DFT results

r2SCAN+rVV10 gives C$_2$Na$_2$Ni (P$\bar{3}$m1) a volume of 16.5 Å³ per atom.
r²SCAN gives GaSc$_4$Zn (P$\bar{6}$m2) (ISPIN = 1) a volume of 20.4 Å³ per atom.
r²SCAN predicts that strontium lutetium oxide (Cmcm) has a volume of 14.2 Å³ per atom.
r2SCAN+rVV10 gives Br$_4$INbXe (P$\bar{1}$) (ISPIN = 1) a volume of 36.3 Å³ per atom.
r²SCAN gives Heusler ScCu2In (Fm-3m) a volume of 16.1 Å³ per atom. When ScCu2In (Fm-3m) is measured, the volume is 16.09 Å³/atom (diffraction).
r²SCAN predicts that Bi$_2$CPbTi$_2$ (P6$_3$/mmc) has a volume of 21.4 Å³ per atom.
r²SCAN predicts that Al$_4$V$_2$Y (I4/mmm) has a volume of 16.7 Å³ per atom.
r²SCAN predicts that Bi$_4$Ce$_3$Pd$_3$ (I$\bar{4}$3d) has a volume of 25.8 Å³ per atom.
optB86b-vdW gives Li2TeI6 (R-3) a volume of 34.5 Å³ per atom.
GGA-PBE predicts that B$_6$Li$_7$ (P$\bar{6}$m2) has a volume of 10.2 Å³ per atom.
r²SCAN gives N$_5$Ti$_4$ (P$\bar{1}$) a volume of 10.2 Å³ per atom.
r2SCAN+rVV10 gives caesium hydroxide (Cmc2$_1$) a volume of 17.8 Å³ per atom.